First-principles data

Task: estimate the r2SCAN0 result for Ga6SbAs5 [Cm].
Answer: volume 24 Å³/atom

Task: estimate the r2SCAN result for Sc2PbTiO6 [R3] (+2.4% (0001) biaxial strain).
Answer: volume 13 Å³/atom

Q: What does PBEsol give for NiAu3 [P63/mmc]?
A: The volume is 15 Å³/atom.

Q: What does optB88-vdW give for Mg2SiO4 [Fd-3m] (-1.2% (001) biaxial strain)?
A: The volume is 10 Å³/atom.
As measured, unstrained Mg2SiO4 (Fd-3m) has a volume of 9.36 Å³/atom (diffraction).

Q: What does rigid-ion Morse (force field) give for CaZn5O6 [C222]?
A: The volume is 13 Å³/atom.

Q: What does PET-OMAD-S (machine-learned potential) give for Ir2CuZn3 [Cmmm]?
A: The volume is 13 Å³/atom.

Q: What does SevenNet-l3i5 (machine-learned potential) give for Ti2Ru3Al [P4/mmm] (+3.6% (001) biaxial strain)?
A: The volume is 15 Å³/atom.

Task: estimate the PBEsol result for Zn2CdO3 [Immm].
Answer: volume 11 Å³/atom

Q: What does HSE06 give for Ta2Si [I4/mcm] (-1.2% biaxial strain in the (110) plane)?
A: The volume is 16 Å³/atom.

Q: What does r2SCAN+D3(BJ)-ATM give for BaInO6I [P312]?
A: The volume is 16 Å³/atom.

Q: What does SCAN+rVV10 give for GeC [R-3m]?
A: The volume is 12 Å³/atom.

Q: What does r2SCAN give for Pd7Zn [I4/mmm]?
A: The volume is 15 Å³/atom.

Task: estimate the HSE06 result for In3AlBi4 [R3m].
Answer: volume 37 Å³/atom

Q: What does HSE06 give for LaNbS4 [P2/c]?
A: The volume is 23 Å³/atom.

Q: What does r2SCAN give for SrPdH6 [R-3m]?
A: The volume is 10 Å³/atom.

Q: What does r2SCAN give for Cs2NaInH6 [Fm-3m] (at a pressure of 1.5 GPa)?
A: The volume is 16 Å³/atom.